{"compound": "monoclinic NiCu2", "space_group": "C2/m", "method": "GGA-PBEsol", "calculated E_gap [eV]": 0.00}
{"compound": "rhombohedral AgInTe2", "space_group": "R3m", "method": "HSE03", "cell volume per atom [Å³ per atom]": 34.5, "experimental value": "AgInTe2 (I-42d): volume = 33.02 Å³/atom (diffraction)"}
{"compound": "monoclinic K2HgBr2Cl2", "space_group": "C2/m", "method": "GGA-PBEsol", "cell volume per atom [Å³ per atom]": 30.8}
{"compound": "orthorhombic ordered AlP0.5As0.5", "space_group": "Pmc21", "method": "PET-OMat-S (machine-learned potential)", "cell volume per atom [Å³ per atom]": 22.1}
{"compound": "trigonal ordered InP0.75As0.25", "space_group": "P3m1", "method": "r2SCAN+D3(BJ)", "conduction-band effective mass [m₀]": 0.06}
{"compound": "orthorhombic Ca2SiAl", "space_group": "Cmcm", "method": "PET-OMAD-S (machine-learned potential)", "isotropic shear modulus μ (Hill approximation) [GPa]": 30.81, "E_Hill [GPa]": 76.26, "ν_VRH": 0.237, "longitudinal acoustic velocity (polycrystalline average) [km s⁻¹]": 6.018, "isotropic aggregate VS [km s⁻¹]": 3.531, "θD^el [K]": 411.5}
{"compound": "orthorhombic Pb3CdTe4", "space_group": "Pmmm", "system": "+2% biaxial strain in (001), no Poisson relaxation", "method": "GGA-PBEsol", "remark": "without LO-TO splitting", "highest optical phonon frequency at Γ [cm^-1]": 110}
{"compound": "monoclinic BaPbPtO3", "space_group": "C2/m", "method": "r²SCAN", "mass density [g/cc]": 9.591, "average nearest-neighbor distance [Å]": 2.197, "unit-cell edge length a [Å]": 13.98, "unit-cell edge length b [Å]": 4.005, "c-axis lattice parameter [Å]": 7.573, "lattice angle β of the conventional cell [deg]": 106.4}
{"compound": "Mg2Cd2HgTe5", "space_group": "Imm2", "method": "HSE", "calculated direct gap Eg,dir [eV]": 1.800}
{"compound": "trigonal HfZrTiS6", "space_group": "P3m1", "system": "+1.5% strain along the [11-20] axis, no transverse cell relaxation", "method": "PET-OMat-S+D3(BJ) (machine-learned potential)", "softest optical mode frequency at q = 0 (negative if unstable) [cm^-1]": -28.16}
{"compound": "cubic HfAuSn", "space_group": "F-43m", "method": "SCAN", "cell volume per atom [Å³ per atom]": 21.8}
{"compound": "tetragonal Hf2Ge", "space_group": "I4/mcm", "method": "HSE12+SOC", "calculated E_gap [eV]": 0.00, "experimental value": "band gap = 0 eV (metallic, no gap)"}